Calculated properties

1. PaTiN3 (Pnma): DFT-r2SCAN magnetic moment 0.00 μ_B/atom
2. tetragonal BaC2 (barium carbide) (I-4m2, #119): DD-r2SCANH with spin-orbit coupling calculated band-gap energy 5.13 eV
3. NbSeF2 (P4/nmm): r2SCAN+rVV10 formation energy per atom -2.33 eV atom⁻¹
4. monoclinic Mo9Si (P2/m, #10), without spin polarization: DFT-r2SCAN formation energy per atom -0.07 eV atom⁻¹
5. Fe2Co2B (Pmmn): DFT-r2SCAN saturation magnetization 1.73 T, abs(P(EF)) 7 %, E(lowest non-FM order) − E(FM) -5 meV per magnetic atom [measured: Fe2Co2B (amorphous): saturation magnetisation 1.499 T]
6. Mg3MnO4 (R-3m): DFT-HSE06 cell volume per atom 9.7 Å³ per atom
7. monoclinic Ta4Ba2Se3S5 (Pm, #6): r2SCAN+rVV10 crystallographic density Dx 7.29 g/cm^3, E_hull (compound itself excluded from the hull) 29 meV atom⁻¹, cohesive energy Ec 5.89 eV atom⁻¹
8. orthorhombic LaInO3 (Pnma): DFT-r2SCAN cell volume per atom 14.1 Å³ per atom [measured: volume 13.97 Å³/atom (295 K, diffraction)]
9. monoclinic Pd2Se3 (C2/c, #15), without spin polarization: r2SCAN+rVV10 formation energy per atom -0.31 eV atom⁻¹
10. cubic V4Cu3O12(110) (Im-3, #204): DFT-r2SCAN surface formation energy 0.71 J/m2
11. rhombohedral Cu4SrAs2(11-20) (R-3m, #166): DFT-r2SCAN WF 3.84 eV
12. B4C (R-3m): SCAN cell volume per atom 16.3 Å³ per atom
13. rhombohedral VTiN2 (R-3m, #166): PBEsol+DMFT at 600 K with a fixed double counting DMFT magnetic-ion character of the band-edge states (lesser of the two edge values, 0 if there is no gap or a broad band defines it) 0.00 %
14. ScRh3O6 (P21/c): DFT-r2SCAN magnetic moment 0.00 μ_B/atom
15. tetragonal Mg5SiSb2 (I-4m2, #119): DFT-r2SCAN E_hull (compound itself excluded from the hull) 18 meV atom⁻¹
16. orthorhombic MnVC (P21212, #18): DFT-r2SCAN magnetic moment 0.57 μ_B/atom